Computed values

chalcopyrite CdSiAs2(110) by r2SCAN meta-GGA => γ_surf 0.6 J m-2
BaSrSiS4 (P2_1/m) by r2SCAN+rVV10 => heat of formation -1.9 eV per atom
MnFe4Ge6 (C2) by r2SCAN meta-GGA (remark: the magnetic order is undecided) => site magnetic moment (max.) 4.19 Bohr magnetons, magnetisation μ0M 0.23 T, absolute value of the spin polarization at EF 20 %, energy gain of the FM state over the most stable alternative spin configuration -54.2 meV per magnetic atom
Ba3(BO3)2 (R-3c) by HSE06 hybrid DFT => theoretical minimum direct band gap 6.07 eV
Ga8O5(BO4)(BO3)3 (Cm) by HSE06 hybrid DFT => theoretical minimum direct band gap 4.84 eV; vs experimental value: Ga8O5(BO4)(BO3)3 (C2/m): band gap 4.46 eV (powder, hydrothermal synthesis)
Li3FeIn2O6 (C2/m) by HSE06 hybrid DFT => theoretical minimum direct band gap 3.70 eV, density 5.39 g/cm³, formation energy ΔEcp relative to the most competing phases 43 meV per atom
Ti5Si3C (P6_3/mcm) by r2SCAN meta-GGA => theoretical band gap Eg 0.0 eV
Li4Fe7O12 (P2_1) by r2SCAN+U => site magnetic moment (max.) 3.95 Bohr magnetons, magnetisation μ0M 0.00 T, energy gain of the FM state over the most stable alternative spin configuration -88 meV per magnetic atom
WO(PO4) (C2/c) by r2SCAN+U => bulk elastic modulus 80 GPa
IrSn2 (Fm-3m) by r2SCAN meta-GGA => cell volume per atom 22 Å^3/atom; vs experimental value: volume 21.22 Å³/atom (diffraction)
Ruddlesden-Popper K3Mn2F7 by r2SCAN+U => cell volume per atom 16 Å^3/atom
CuZn2AlS4 (I-42m) by HSE06 hybrid DFT => theoretical minimum direct band gap 3.09 eV
Rb2CoF4 (I4/mmm) by r2SCAN meta-GGA => heat of formation -2.7 eV per atom
CsCoO2 (Cmce), double counting: following, kelvin: 600 by r2SCAN+DMFT at 600 K, paramagnetic => DMFT bandgap Eg in the PM phase 1.7 eV, largest long-time local moment (z component, paramagnetic DMFT) 3.56 Bohr magnetons, maximum DMFT instantaneous local moment √⟨m_z²⟩ 3.61 Bohr magnetons
PbTi2O6 (C2/m) by r2SCAN+U => net magnetic moment μ 0.0 μB per atom
MgAu3Ga2 (P-3m1) by r2SCAN meta-GGA => density 12.16 g/cm³, formation energy ΔEcp relative to the most competing phases 130 meV per atom, E_coh 3.18 eV per atom, N(EF) 0.28 per eV per atom